hexagonal-diamond germanium, started as lonsdaleite by PBE => shear modulus (Hill average) 43.36 GPa, Young's modulus (Hill average) 104.9 GPa, elastic constant C11 123.1 GPa, elastic constant C12 29.73 GPa, elastic constant C13 23.93 GPa, elastic constant C33 141.8 GPa [measured: Ge (Fd-3m): shear modulus 54.8 GPa, Young's modulus 131.6 GPa (isotropic aggregate from single-crystal elastic constants)]
Ge7SeTe6 (R3, No. 146) by PET-MAD-S 1.6 (machine-learned potential) => shear modulus (Hill average) 23.19 GPa, Young's modulus (Hill average) 55.37 GPa, elastic constant C11 81.94 GPa, elastic constant C12 15.71 GPa, elastic constant C13 20.66 GPa, elastic constant C33 27.80 GPa
marcasite-type ruthenium diantimonide by RPBE => shear modulus (Hill average) 75.09 GPa, Young's modulus (Hill average) 183.4 GPa, Poisson's ratio (Hill average) 0.221, longitudinal speed of sound in a polycrystal 4.939 km/s, transverse speed of sound in a polycrystal 2.956 km/s, elastic Debye temperature 346.5 K [measured: Debye temperature 359 K (single crystal, calorimetric, specific heat)]
SnGe2O6 (C2) by MACE-MPA-0 (machine-learned potential) => shear modulus (Hill average) 16.75 GPa, Young's modulus (Hill average) 41.41 GPa, Poisson's ratio (Hill average) 0.236, longitudinal speed of sound in a polycrystal 3.385 km/s, transverse speed of sound in a polycrystal 1.990 km/s, elastic Debye temperature 262.3 K
Ag3Cu3Sn2 (Pm, No. 6) by PET-OMat-S (machine-learned potential) => shear modulus (Hill average) 23.55 GPa, Young's modulus (Hill average) 64.58 GPa
lutetium tantalate (I-4m2, No. 119) by MACE-MPA-0 (machine-learned potential) => shear modulus (Hill average) 48.63 GPa, Young's modulus (Hill average) 133.2 GPa, elastic constant C11 327.1 GPa, elastic constant C12 96.85 GPa, elastic constant C13 124.4 GPa, elastic constant C33 207.2 GPa
Br2CdHgI2 (P-4m2, No. 115) by PBE+D3(BJ) => shear modulus (Hill average) 4.95 GPa, Young's modulus (Hill average) 13.33 GPa, elastic constant C11 31.54 GPa, elastic constant C12 5.21 GPa, elastic constant C13 11.56 GPa
N2RuZr (P4/mmm, No. 123), on the lattice of ZrCrN2 by MACE-MPA-0 (machine-learned potential) => shear modulus (Hill average) 78.51 GPa, Young's modulus (Hill average) 219.3 GPa, elastic constant C11 446.5 GPa, elastic constant C12 323.1 GPa, elastic constant C13 265.5 GPa, elastic constant C33 600.6 GPa
Ga2PSb (P-4m2, No. 115) by PBEsol => shear modulus (Hill average) 38.86 GPa, Young's modulus (Hill average) 97.09 GPa, elastic constant C11 123.8 GPa, elastic constant C12 24.31 GPa, elastic constant C13 45.38 GPa, elastic constant C33 102.9 GPa
Cd2Se3TeZn2 (Pmm2, No. 25) by Stillinger-Weber (force field) => shear modulus (Hill average) 29.26 GPa, Young's modulus (Hill average) 75.46 GPa
Al2AsP (P3m1, No. 156) by PBEsol => shear modulus (Hill average) 40.89 GPa, Young's modulus (Hill average) 104.7 GPa, elastic constant C11 139.7 GPa, elastic constant C12 55.61 GPa, elastic constant C13 40.76 GPa
BaO2Sr (R-3m, No. 166), at 4 GPa by PET-MAD-S 1.6 (machine-learned potential) => shear modulus (Hill average) 52.23 GPa, Young's modulus (Hill average) 132.9 GPa, elastic constant C11 162.8 GPa, elastic constant C12 59.90 GPa, elastic constant C13 68.26 GPa, elastic constant C33 156.3 GPa
In3O4 (Fd-3m, No. 227) by MACE-MPA-0 (machine-learned potential) => shear modulus (Hill average) 33.28 GPa, Young's modulus (Hill average) 90.71 GPa, Poisson's ratio (Hill average) 0.363, longitudinal speed of sound in a polycrystal 4.876 km/s, transverse speed of sound in a polycrystal 2.262 km/s, elastic Debye temperature 308.3 K
Be5CdSe6 (P3m1, No. 156) by PET-OMAD-S (machine-learned potential) => shear modulus (Hill average) 38.71 GPa, Young's modulus (Hill average) 97.80 GPa, elastic constant C11 117.2 GPa, elastic constant C12 42.47 GPa, elastic constant C13 34.46 GPa, elastic constant C33 167.2 GPa
InAlAsBi (Pmm2) by PBEsol (remark: doubtful) => shear modulus (Hill average) 23.02 GPa, Young's modulus (Hill average) 59.70 GPa, Poisson's ratio (Hill average) 0.297, longitudinal speed of sound in a polycrystal 3.667 km/s, transverse speed of sound in a polycrystal 1.970 km/s, elastic Debye temperature 211.2 K
dhcp aluminum (P6_3/mmc, No. 194) by PET-OMat-S (machine-learned potential) => shear modulus (Hill average) 26.95 GPa, Young's modulus (Hill average) 72.38 GPa, elastic constant C11 121.8 GPa, elastic constant C12 56.94 GPa, elastic constant C13 55.42 GPa, elastic constant C33 113.2 GPa [measured: Al (A1 (fcc), Fm-3m): shear modulus 27.2 GPa (polycrystal); Al (Fm-3m): Young's modulus 70 GPa (bulk)]
Ga4P3Sb (Amm2, No. 38) by LDA => shear modulus (Hill average) 46.29 GPa, Young's modulus (Hill average) 115.4 GPa, Poisson's ratio (Hill average) 0.247, Vickers hardness (empirical estimate) 6.990 GPa, longitudinal speed of sound in a polycrystal 5.412 km/s
gallium antimonide (F-43m, No. 216), on the lattice of InSb by PET-MAD-S 1.6 (machine-learned potential) => shear modulus (Hill average) 25.30 GPa, Young's modulus (Hill average) 56.25 GPa, elastic constant C11 51.14 GPa, elastic constant C12 10.63 GPa, elastic constant C44 29.37 GPa, Poisson's ratio (Hill average) 0.112 [measured: unstrained GaSb (sphalerite, F-43m): Young's modulus 76 GPa; unstrained GaSb (zincblende, F-43m): shear modulus 35.4 GPa (isotropic polycrystal average), Poisson's ratio 0.31]
Hg4SSe2Te (P3m1, No. 156) by Stillinger-Weber (force field) => shear modulus (Hill average) 17.26 GPa, Young's modulus (Hill average) 46.52 GPa, elastic constant C11 72.61 GPa, elastic constant C12 40.00 GPa, elastic constant C13 37.73 GPa, elastic constant C33 82.33 GPa
AlGa2N3 (I-4m2, No. 119) by PET-MAD-S 1.6 (machine-learned potential) => shear modulus (Hill average) 117.7 GPa, Young's modulus (Hill average) 294.1 GPa, elastic constant C11 389.7 GPa, elastic constant C12 46.76 GPa, elastic constant C13 150.9 GPa, elastic constant C33 285.1 GPa
AuInSe2 (P3m1, No. 156) by PET-MAD-S 1.6 (machine-learned potential) => shear modulus (Hill average) 10.41 GPa, Young's modulus (Hill average) 28.93 GPa, elastic constant C11 88.65 GPa, elastic constant C12 67.41 GPa, elastic constant C13 14.86 GPa, elastic constant C33 56.91 GPa
cadmium sulphide (P6_3mc, No. 186), on the lattice of CdSe by PBEsol => shear modulus (Hill average) 19.38 GPa, Young's modulus (Hill average) 48.34 GPa, elastic constant C11 59.49 GPa, elastic constant C12 20.90 GPa, elastic constant C13 15.27 GPa [measured: unstrained CdS (greenockite, P63mc): C11 86.5 GPa (single crystal, 298 K); unstrained CdS (hexagonal, P63mc): shear modulus 15 GPa (polycrystal, 293 K), Young's modulus 42 GPa (293 K, polycrystal average from single-crystal data), C12 58.1 GPa (single crystal), C13 46.2 GPa (single crystal, constant electric field)]
AlInN4Sc2 (Cmmm, No. 65) by PET-OMat-S (machine-learned potential) => shear modulus (Hill average) 131.7 GPa, Young's modulus (Hill average) 321.9 GPa
InSr2TlZn4 (R-3m, No. 166) by PET-OMAD-S (machine-learned potential) => shear modulus (Hill average) 15.89 GPa, Young's modulus (Hill average) 42.20 GPa, elastic constant C11 62.78 GPa, elastic constant C12 30.61 GPa, elastic constant C13 29.41 GPa, elastic constant C33 63.80 GPa
Cd2ZnF6 (P-3m1) by PBEsol => shear modulus (Hill average) 22.60 GPa, Young's modulus (Hill average) 63.53 GPa, elastic constant C11 133.4 GPa, elastic constant C12 94.33 GPa, elastic constant C13 102.7 GPa
Al4Ir3Rh (Im-3m, No. 229) by PBE => shear modulus (Hill average) 103.0 GPa, Young's modulus (Hill average) 267.7 GPa, elastic constant C11 326.9 GPa, elastic constant C12 169.7 GPa, elastic constant C44 123.5 GPa, Poisson's ratio (Hill average) 0.299
BInNP (P3m1, No. 156) by MACE-MPA-0 (machine-learned potential) => shear modulus (Hill average) 38.63 GPa, Young's modulus (Hill average) 99.16 GPa, elastic constant C11 125.1 GPa, elastic constant C12 36.38 GPa, elastic constant C13 47.45 GPa, elastic constant C33 190.8 GPa
GeNbNi2 (Pmmn, No. 59) by MACE-MPA-0 (machine-learned potential) => shear modulus (Hill average) 61.44 GPa, Young's modulus (Hill average) 165.9 GPa
Rb4Se4Zr (P-43m, No. 215) by PBEsol => shear modulus (Hill average) 7.50 GPa, Young's modulus (Hill average) 19.43 GPa, elastic constant C11 30.23 GPa, elastic constant C12 8.56 GPa, elastic constant C44 5.84 GPa
WVN2 (P-3m1) by SevenNet-0 (machine-learned potential) => shear modulus (Hill average) 136.4 GPa, Young's modulus (Hill average) 364.7 GPa, elastic constant C11 570.9 GPa, elastic constant C12 336.2 GPa, elastic constant C13 212.5 GPa, elastic constant C33 697.9 GPa
GeO6Si2 (C2, No. 5) by PBE => shear modulus (Hill average) 36.01 GPa, Young's modulus (Hill average) 81.56 GPa
CoMnNi3Pd3 (Pmm2, No. 25) by SevenNet-l3i5 (machine-learned potential) => shear modulus (Hill average) 69.07 GPa, Young's modulus (Hill average) 180.9 GPa, Poisson's ratio (Hill average) 0.309, longitudinal speed of sound in a polycrystal 5.060 km/s, transverse speed of sound in a polycrystal 2.659 km/s, elastic Debye temperature 377.0 K